GGA-PBE gives the (11-20) face of In2NP (No. 156) (3.8 Å thin film) a CBM depth below vacuum of 3.56 eV.
Experimentally, AlAs (F-43m) has an ionisation energy of 6 eV. RPBE predicts that the (10-10) face of WZ aluminum arsenide (13.8 Å thin film) has an ionization energy of 5.22 eV.
PBE+D3(BJ) gives TlGaSeTe (No. 160) (remark: doubtful) a DOS near EF (about ±0.2 eV) of 0.094 states/eV per atom.
GGA-PBEsol predicts that tin ditelluride (No. 205) has a DOS near EF (about ±0.4 eV) of 0.510 states/eV per atom.
GGA-PBE gives the (11-20) face of anti-CdI2-type dititanium oxide (4.5 Å thin film) a mean distance to the closest neighbouring atom of 1.990 Å, a slab thickness between the outermost nuclei of 2.813 Å and a closest atom–atom distance of 1.936 Å.
optB88-vdW gives the neutral Te vacancy (V_Te) (site 5 of 6) in a sheet of Bi3SbTe6 (relative to the pure elements, supercell of 20 atoms) (remark: doubtful: it includes the strain energy of another functional's geometry) an E_form of 1.42 eV.
GGA-PBE predicts that the (0 1 0) face of Co4HfZrSi4 (No. 12) (7.5 Å thin film) has a vacuum work function of 4.54 eV.
GGA-PBE predicts that the (11-20) surface of LiBSe2 (P3m1) (3.5 Å film) has an ionization energy of 5.60 eV.
GGA-PBEsol predicts that the (1 0 0) face of TiVSi2 (No. 71) (3.4 Å thin film) has a mean distance to the closest neighbouring atom of 2.494 Å, a slab thickness between the outermost nuclei of 1.999 Å and a closest atom–atom distance of 2.481 Å.
GGA-PBEsol predicts that a S atom occupying a Br lattice site (S_Br) (4-fold site) in CsAgBr2 (No. 11) (substituted fraction x = 1/16) has an energy of substitution of 1.52 eV.
GGA-PBE predicts that Cd2HgZn2Se3S2 (No. 8) has an average distance between S and its 4 nearest neighbours of 2.470 Å and an average distance between Se and its 4 nearest neighbours of 2.628 Å.
GGA-PBE predicts that BeGeAs2 (No. 160) has a lattice constant a of 3.869 Å, a cell parameter along the c axis of 18.90 Å, a ρ of 4.707 g/cc, a mean distance to the closest neighbouring atom of 2.326 Å and a closest atom–atom distance of 2.274 Å.
GGA-PBE predicts that YCu (Pm-3m) has a DOS near EF (about ±0.4 eV) of 0.728 states/eV per atom, a direction-averaged Drude plasma frequency of 5.066 eV and a direction-averaged ρλ of 11.53 10⁻¹⁶ Ω m².
revPBE predicts that the (11-20) face of In2GaAlSb4 (No. 160) (11.4 Å thin film) has a calculated direct band gap of 0.691 eV.
GGA-PBEsol gives a W atom occupying a Hf lattice site (W_Hf) in HfCoSi (No. 216) (substituted fraction x = 1/8) (remark: doubtful) a DOS near EF (about ±0.4 eV) of 0.932 states/eV per atom.
GGA-PBEsol predicts that TaVC (No. 156) has a Debye temperature from elastic constants of 487.7 K.
GGA-PBEsol predicts that the (0 1 0) face of yttrium niobate (No. 13) (10.8 Å thin film) has a mean distance to the closest neighbouring atom of 1.931 Å, a slab thickness between the outermost nuclei of 10.06 Å and a closest atom–atom distance of 1.835 Å.
As measured, SrPd2P2 (I4/mmm) has a volume of 17.48 Å³/atom (diffraction). r²SCAN predicts that SrPd2P2 (No. 139) has a mean atomic volume of 17.7 A^3/atom.
LDA gives the (0001) face of KMo3S3 (No. 176) (6.6 Å thin film) a γ_surf of 1.27 J m-2.
PET-OMat-S (machine-learned potential) gives NiAg (No. 123) a mixing enthalpy (reference states: Ni and Ag, both in space group Fm-3m) of 281.4 meV/atom.
MS2 predicts that neutral antisite Al on the Mn sublattice (Al_Mn) in galaxite (manganese aluminate) (relative to the pure elements, supercell of 28 atoms) (remark: doubtful: it includes the strain energy of another functional's geometry) has an E_form of -0.14 eV.
GGA-PBEsol gives Bi substituting for Ge in GeSi5 (P-3m1) (1 in 8) (remark: doubtful) a total spin moment per cell of 0.320 μB and a highest spin magnetic moment among all atomic sites of 0.007 μB.
PET-OMat-S+D3(BJ) (machine-learned potential) predicts that TiBrCl (No. 129) has a lowest Γ-point phonon frequency excluding acoustic modes (imaginary reported as negative) of 35.18 1/cm.
GGA-PBEsol predicts that Y3ScGaInN6 (No. 8) has a formation energy per atom of -1.24 eV per atom.